Calculated properties

Formula  Space group  System  Theory  Volume [Å³ per atom]  measured
HfAl2  #227  -  DFT-r2SCAN  17.1  -
BiZn2VO6  #62  -  DFT-r2SCAN  13.1  -
perovskite CaCrO3  -  -  r²SCAN+U  10.5  -
Cu2MgO4  #141  -  r²SCAN+U  11.2  -
ScRhSi  #62  spin polarization neglected  DFT-r2SCAN  15.9  -
Cd2P2O7  #2  -  DFT-HSE06  12.6  volume = 12.12 Å³/atom (292 K, diffraction)
Y3GeS2  #164  -  DFT-r2SCAN  22.8  -
Pb4Zr3TeO13  #160  -  r²SCAN+rVV10  14.6  -
ZrNb2O6  #136  spin polarization neglected  r²SCAN+rVV10  12.1  -
beta-Mg3As2  P-3m1  -  DFT-r2SCAN  21.1  Mg3As2 (Pn-3m): volume = 22.70 Å³/atom (diffraction)
LaNb7O12  #14  -  r²SCAN+rVV10  12.4  -
hexagonal Dy2O3  -  -  PBE0  13.4  Dy2O3 (Ia-3): volume = 15.01 Å³/atom (diffraction)
LiSc3Rh4  #166  -  DFT-r2SCAN  15.6  -
Mn5Co3  Cmmm  -  r²SCAN+rVV10  12.1  -
Na2Sn(C2O4)2  #15  -  DFT-r2SCAN  12.6  volume = 12.73 Å³/atom (diffraction)
Cu2FeO4  #74  -  r²SCAN+U  10.2  -
Pd5AlSe2  I4/mmm  -  DFT-r2SCAN  18.2  -
CrSCl  Pmmn  -  r²SCAN+rVV10  19.9  -
CsTe4  #14  -  DFT-r2SCAN  42.5  -
SmSnBi  Cmcm  -  r²SCAN+rVV10  28.6  -
Ni2Ga  #194  -  DFT-r2SCAN  11.4  -
Ga4Se3  #58  -  r²SCAN+rVV10  22.6  -
SrSn3Te4  #221  -  r²SCAN+rVV10  33.3  -
Mg2InGe2  #127  -  DFT-r2SCAN  20.9  -